Formula; Symmetry; System; Functional; Remark; Result; expt.
rhombohedral CdBaS2O8; R-3; -; SCAN+rVV10; -; formation enthalpy -2.12 eV atom⁻¹; -
monoclinic GaNb5; P2/m; -; optB88-vdW; -; formation enthalpy -0.12 eV atom⁻¹; -
trigonal Zn5HgMg2Se8; P3m1; -; evGW0@r²SCAN; -; theoretical Eg 1.68 eV; -
Cu4ZrS4; I-42m; -; DFT (r2SCAN); doubtful; signed birefringence (nε − nω) -0.046; -
hexagonal Au2Ta; P6/mmm; -; BEEF-vdW; -; "density of electronic states g(E) within roughly 0.4 eV on either side of the Fermi level 0.390 states/eV per atom; highest Gamma-point phonon wavenumber of the calculated cell 166.9 cm⁻¹"; -
Ta3Ir2NiZnAl2; Amm2; -; r²SCAN+SOC; -; density of electronic states g(E) within roughly 0.2 eV on either side of the Fermi level 0.292 states/eV per atom; -
monoclinic Au4Rb5CsI2; C2; -; DFT (r2SCAN); -; formation enthalpy -0.78 eV atom⁻¹; -
hexagonal NiHf6Ge2; P-62m; -1% uniaxial strain along [0001]; hybrid DFT (HSE06); -; density of electronic states g(E) within roughly 0.2 eV on either side of the Fermi level 0.536 states/eV per atom; -
hexagonal RbBrF2; P6_3/mmc; -1% biaxial strain in the (0001) plane; revTPSS; -; theoretical Eg 3.12 eV; -
monoclinic KRbS5; Cm; -; AM05+SOC; -; theoretical direct band gap 1.564 eV; -
BaZrN2; P4/nmm; -; r²SCAN+rVV10; -; theoretical Eg 1.44 eV; band gap 1.97 eV (polycrystal, optical absorption edge)
monoclinic WMo2Se6; Cm; at 1 GPa; HSE06+D3; -; theoretical direct band gap 1.658 eV; -